DFT results

PET-OMAD-S (machine-learned potential) predicts that Ge3Sn (space group P-4m2) has a volume of 26 Å³/atom.
DFT (PBEsol) gives IrCu (space group P-6m2, hexagonal) a volume of 13 Å³/atom.
PET-OMat-S (machine-learned potential) gives NbCuRhAl (space group P4mm, tetragonal) a volume of 14 Å³/atom.
r2SCAN meta-GGA predicts that L12 TiPd3 (space group Pm-3m) (+0.8% uniaxial strain along [001]) has a volume of 15 Å³/atom. Experiment gives unstrained TiPd3 (Pm-3m) a volume of 13.94 Å³/atom (diffraction).
DFT (PBEsol) predicts that iron (space group Fm-3m, cubic) (remark: doubtful) has a volume of 10 Å³/atom. When Fe (Im-3m) is measured, the volume is 11.78 Å³/atom (diffraction).
r2SCAN meta-GGA gives Ti$_{2}$AlC MAX phase (biaxially strained by +3% in the (0001) plane) a volume of 15 Å³/atom.
SevenNet-0 (machine-learned potential) gives vacancy-ordered double perovskite cesium hexachlorostannate (biaxially strained by -1% in the (001) plane) a volume of 34 Å³/atom. Experimentally, unstrained Cs2SnCl6 (Fm-3m) has a volume of 30.78 Å³/atom (diffraction).
DFT (PBEsol) predicts that hafnium germanate (space group I4$_{1}$md, tetragonal) has a volume of 11 Å³/atom. When HfGeO4 (I41/a) is measured, the volume is 10.34 Å³/atom (diffraction).
DFT-LDA gives Au (space group Fm-3m) a volume of 17 Å³/atom. Measurements on Au (Fm-3m) find a volume of 16.88 Å³/atom (293 K, diffraction).
r2SCAN meta-GGA predicts that β-LiAg (space group Pm-3m, cubic) (biaxially strained by -1% in the (110) plane) has a volume of 15 Å³/atom. As measured, unstrained LiAg (Pm-3m) has a volume of 15.90 Å³/atom (diffraction).
AM05 predicts that D022 titanium trialuminide has a volume of 16 Å³/atom.
PET-OMAD-S (machine-learned potential) gives ordered Ba$_{0.75}$Sr$_{0.25}$F$_{2}$ (space group Pm-3m, cubic) a volume of 19 Å³/atom.
MS2 predicts that rocksalt titanium carbide (space group Fm-3m, cubic) has a volume of 10 Å³/atom. Measurements on it find a volume of 10.13 Å³/atom (diffraction).
BLYP gives C54-titanium disilicide (biaxially strained by +1% in the (001) plane) a volume of 15 Å³/atom. Experiment gives unstrained TiSi2 (Fddd) a volume of 14.14 Å³/atom (diffraction).
PET-OMAD-S (machine-learned potential) gives PdZnF$_{6}$ (space group R-3, rhombohedral) a volume of 12 Å³/atom. In the lab, it shows a volume of 12.10 Å³/atom (diffraction).
DFT (PBEsol) predicts that Sr$_{3}$LaBi$_{2}$ (space group Immm, orthorhombic) has a volume of 37 Å³/atom.